TaAcO$_{4}$ (space group I4$_{1}$/a, No. 88) | DFT-r2SCAN | density: 8.54 g/cm³ | energy above competing phases: 25 meV/atom | cohesive energy: 7.31 eV/atom
ScRbCl$_{2}$F$_{2}$ (space group P4/mmm, No. 123) | DFT-r2SCAN | computed band gap: 4.85 eV
KB2O3F (space group P63) | DFT-PBE | energy of formation: -2.52 eV/atom
TaInF$_{6}$ (space group Fm$\bar{3}$m, No. 225) | DFT-PBE | net moment: 0.00 μB/atom
GdIr2Si2 (space group P4/nmm) | DFT-r2SCAN | volume: 16.7 Å³/atom
PbMgBa (space group P4/nmm, No. 129) | DFT-r2SCAN | net moment: 0.00 μB/atom
FeOHF (space group P$\bar{3}$m1, No. 164) | r²SCAN+rVV10 | largest atomic moment: 3.63 μB | magnetisation: 1.12 T | size of the spin polarisation at Fermi level: 100 % | lead of parallel spins over the best other order: 21 meV per magnetic atom
silver trifluoride (space group C2/c, No. 15) | DFT-HSE06 | energy of formation: -0.95 eV/atom
Ni$_{2}$As (space group P4/nmm, No. 129) | DFT-r2SCAN | computed band gap: 0.00 eV
Ga$_{2}$Mn$_{6}$HfGe$_{4}$ (space group P6/mmm, No. 191) | DFT-r2SCAN | net moment: 0.99 μB/atom
3R-gallium selenide | DFT-r2SCAN | computed band gap: 1.59 eV; vs measured: band gap = 2.01 eV (295 K, photoluminescence peak)
scandium oxyfluoride (space group I4$_{1}$md, No. 109) | DFT-HSE06 | computed band gap: 6.48 eV
Ta$_{2}$NiN$_{2}$ (space group I4/mmm, No. 139) | DFT-r2SCAN | energy of formation: -0.90 eV/atom
Ti3Fe3C (space group P4/mmm) | DFT-r2SCAN | volume: 12.5 Å³/atom
LuLiK$_{2}$F$_{6}$ (space group Fm$\bar{3}$m, No. 225) | DFT-r2SCAN | density: 4.34 g/cm³ | energy above competing phases: 36 meV/atom | cohesive energy: 4.88 eV/atom
TlMgLi$_{2}$ (space group F$\bar{4}$3m, No. 216) | DFT-PBE | net moment: 0.00 μB/atom
AgCuIn2Te4 (space group I-4) | HSEsol | volume: 31.1 Å³/atom
CaNi2Si5 (space group P4mm) | DFT-r2SCAN | density: 4.18 g/cm³ | cohesive energy: 4.73 eV/atom | states at Fermi level: 0.25 per eV per atom
AgO$_{2}$ (space group P4$_{2}$/mnm, No. 136) | DFT-PBE | volume: 12.0 Å³/atom
ZrPa$_{3}$S$_{4}$ (space group Pm$\bar{3}$m, No. 221) | PBEsol, at 300 K with vibrations | volume at 300 K with vibrations by PBEsol: 19.59 Å³ per atom
GaMgLiH$_{6}$ (space group C2, No. 5) | DFT-PBEsol | energy of formation: -0.12 eV/atom
Mg$_{2}$BH$_{4}$F$_{3}$ (space group R$\bar{3}$, No. 148), orbitals: B F H Mg | r²SCAN+rVV10 | share of Mg s at the top of a free layer's filled states: 0.0 % | share of B s at the bottom of a free layer's empty states: 3 % | share of B p at the bottom of a free layer's empty states: 2 % | share of F s at the bottom of a free layer's empty states: 18 % | share of F p at the bottom of a free layer's empty states: 1 % | share of H s at the bottom of a free layer's empty states: 1 %
RuLi$_{2}$Cs$_{4}$P$_{4}$ (space group P$\bar{4}$2m, No. 111) | r²SCAN linear response, mean field | mean-field Néel temperature by linear response: 187 K
nitratine (sodium nitrate) | DFT-PBE | density: 2.14 g/cm³ | energy above competing phases: -244 meV/atom | cohesive energy: 4.10 eV/atom; vs measured: density = 2.257 g/cm³ (trigonal), cohesive energy = 1795.4 kJ/mol (enthalpy of atomisation at 298 K)